Simulation summary

rhombohedral Pd₃Te₈ (R-3, No. 148), Pt substitutional on Pd, substitution level 1/9 by r2SCAN => unit cell dimension a 9.507 Å, cell parameter along the c axis 10.80 Å, ⟨d_NN⟩ (dopant site, 6-fold coordination) 2.746 Å, relative change in volume per atom -0.042 %
rhombohedral Sb₃Se₂ (R-3m, No. 166), Te substitutional on Se, substitution level 1/14 by r²SCAN+D3(BJ) => unit cell dimension a 4.084 Å, cell parameter along the c axis 29.08 Å, ⟨d_NN⟩ (dopant site, 3-fold coordination) 3.064 Å, relative change in volume per atom 1.159 %
TiO2-II (Pbcn), Cu substituting for Ti, 6.25% Cu by r2SCAN => unit cell dimension a 4.539 Å, b-axis lattice constant 5.503 Å, cell parameter along the c axis 4.888 Å, ⟨d_NN⟩ (dopant site, 6-fold coordination) 1.942 Å, relative change in volume per atom -0.451 %
trigonal Nb₆WCN₆ (P3m1, No. 156) by r2SCAN => unit cell dimension a 2.947 Å, cell parameter along the c axis 20.12 Å
tetragonal Ag₅PO₄Te (P4/nmm, No. 129), Sb substitutional on Te, substitution level 1/4 by r2SCAN => unit cell dimension a 6.931 Å, cell parameter along the c axis 7.447 Å, ⟨d_NN⟩ (dopant site, 4-fold coordination) 2.699 Å, relative change in volume per atom -0.786 %
tetragonal PdAuSn (I4mm, No. 107), Cu substitutional on Au, substitution level 1/9 by r2SCAN => unit cell dimension a 3.603 Å, cell parameter along the c axis 8.378 Å, ⟨d_NN⟩ (dopant site, 10-fold coordination) 2.787 Å, relative change in volume per atom -0.976 %
hexagonal Sc₃ZnAl₃Si₂ (P-62m, No. 189), Au substitutional on Zn, doped with 25% gold by r2SCAN => unit cell dimension a 6.714 Å, cell parameter along the c axis 3.970 Å, ⟨d_NN⟩ (dopant site, 9-fold coordination) 2.671 Å, relative change in volume per atom 0.592 %
Rb2SeBr4 (I4/mmm), S substituting for Br, 1 in 16 by HSE06 => unit cell dimension a 7.823 Å, cell parameter along the c axis 9.183 Å, average nearest-neighbor distance at the doped site 2.091 Å, relative change in volume per atom 0.534 %
rhombohedral KBiSSe (R3m, No. 160) by HSE06 => unit cell dimension a 4.195 Å, cell parameter along the c axis 22.73 Å
monoclinic Ag₃BiTe₄ (C2/m, No. 12) by r2SCAN => unit cell dimension a 11.78 Å, b-axis lattice constant 8.539 Å, cell parameter along the c axis 4.438 Å
ScZnGaAl (Pmmm), Hf substituting for Sc, 1 in 8 by r2SCAN => unit cell dimension a 4.017 Å, b-axis lattice constant 4.026 Å, cell parameter along the c axis 4.083 Å, ⟨d_NN⟩ (dopant site, 12-fold coordination) 2.860 Å, relative change in volume per atom -0.351 %
tetragonal CdZnGeSe₄ (I-4, No. 82) by r2SCAN => unit cell dimension a 5.535 Å, cell parameter along the c axis 11.76 Å
pyrite-type GeN₂ (Pa-3, No. 205), Sn substitutional on Ge, substitution level 1/8 by r2SCAN => unit cell dimension a 4.738 Å, ⟨d_NN⟩ (dopant site, 6-fold coordination) 2.128 Å, relative change in volume per atom 3.557 %
cubic Y₂V₂O₇ (Fd-3m, No. 227), Sc substitutional on vanadium, substitution level 1/8 by r2SCAN => unit cell dimension a 10.03 Å, ⟨d_NN⟩ (dopant site, 6-fold coordination) 2.071 Å, relative change in volume per atom 1.130 %
orthorhombic Ca₂Ga₂O₅ (Ima2, No. 46) by r2SCAN => unit cell dimension a 14.62 Å, b-axis lattice constant 5.589 Å, cell parameter along the c axis 5.365 Å, volumetric mass density 4.539 g/cm³, average nearest-neighbor distance 1.979 Å, average distance between Ga and its 4 nearest neighbours 1.904 Å
monoclinic Sn₃Ge₁₃ (Cm, No. 8), Al substitutional on Sn (site 3 of 3), substitution level 1/6 by r2SCAN => unit cell dimension a 14.20 Å, b-axis lattice constant 8.255 Å, cell parameter along the c axis 7.146 Å, ⟨d_NN⟩ (dopant site, 4-fold coordination) 2.475 Å, relative change in volume per atom -1.417 %
A15 Mo₃Ir, Pd substitutional on Mo, substitution level 1/24 by r2SCAN => unit cell dimension a 4.968 Å, ⟨d_NN⟩ (dopant site, 14-fold coordination) 2.870 Å, relative change in volume per atom 0.041 %
double perovskite In₂MnNiO₆ by HSE06 => unit cell dimension a 5.122 Å, b-axis lattice constant 5.326 Å, cell parameter along the c axis 9.135 Å, volumetric mass density 7.059 g/cm³, average nearest-neighbor distance 1.955 Å, β (conventional cell) 124.0 deg; vs lab value: a = 5.135 Å (powder, diffraction, on the paper's own axes)
trigonal Pt₂Bi₃Te (P-3, No. 147) by r2SCAN => unit cell dimension a 8.149 Å, cell parameter along the c axis 5.642 Å
monoclinic SnSbTe₃ (P2₁/m, No. 11) by r²SCAN+rVV10 => unit cell dimension a 7.285 Å, b-axis lattice constant 4.237 Å, cell parameter along the c axis 10.51 Å
tetragonal Y₅Zn₂Bi (I4/mcm, No. 140), In substitutional on Zn, substitution level 1/8 by r2SCAN => unit cell dimension a 8.176 Å, cell parameter along the c axis 12.98 Å, ⟨d_NN⟩ (dopant site, 9-fold coordination) 3.149 Å, relative change in volume per atom 1.087 %
rhombohedral Ba₂BiTaO₆, Zr substitutional on Bi, substitution level 1/4 by r2SCAN => unit cell dimension a 6.028 Å, cell parameter along the c axis 14.67 Å, ⟨d_NN⟩ (dopant site, 6-fold coordination) 2.178 Å, relative change in volume per atom -2.475 %
rhombohedral SnSb₂Te₄ (R-3m, No. 166) by r²SCAN+rVV10 => unit cell dimension a 4.334 Å, cell parameter along the c axis 42.02 Å; vs lab value: a = 4.298, c = 41.43 Å (powder, synchrotron X-ray diffraction)
Ag₆Al, (101)-oriented slab, slab thickness ca. 9 Å, Miller indices {771} referred to the underlying cubic lattice by PBEsol => unit cell dimension a 2.918 Å, b-axis lattice constant 27.18 Å, average nearest-neighbor distance 2.720 Å, thickness t measured between outermost atomic centres 7.978 Å
AlSCl, sheet by r2SCAN => unit cell dimension a 3.624 Å, thickness t measured between outermost atomic centres 3.038 Å
trigonal ZrTaS₂Te₂ (P3m1, No. 156) by r²SCAN+D3(BJ) => unit cell dimension a 3.662 Å, cell parameter along the c axis 12.77 Å
rhombohedral K₂ScTlCl₆ (R3, No. 146), Ba substitutional on K (site 1 of 2), substitution level 1/8 by r2SCAN => unit cell dimension a 7.543 Å, cell parameter along the c axis 19.42 Å, ⟨d_NN⟩ (dopant site, 6-fold coordination) 3.094 Å, relative change in volume per atom 0.859 %
rhombohedral Cd₁₈SnSe₁₇ (R3m, No. 160) by r2SCAN => unit cell dimension a 13.07 Å, cell parameter along the c axis 21.36 Å
rhombohedral HfNb₃O₆ (R-3, No. 148), La substitutional on Hf, substitution level 1/4 by r2SCAN => unit cell dimension a 8.288 Å, cell parameter along the c axis 14.48 Å, ⟨d_NN⟩ (dopant site, 6-fold coordination) 2.341 Å, relative change in volume per atom 2.843 %
Pb3O4 (Pbam) by HSE06 => unit cell dimension a 7.147 Å, b-axis lattice constant 9.945 Å, cell parameter along the c axis 3.439 Å
tetragonal Nb₅Se₄ (I4/m, No. 87), Si substitutional on Nb (7-fold site), substitution level 1/15 by r2SCAN => unit cell dimension a 9.935 Å, cell parameter along the c axis 3.478 Å, ⟨d_NN⟩ (dopant site, 7-fold coordination) 2.741 Å, relative change in volume per atom 0.657 %
hexagonal Cu₃Sn (P6₃/mmc, No. 194) by r2SCAN => unit cell dimension a 5.526 Å, cell parameter along the c axis 4.250 Å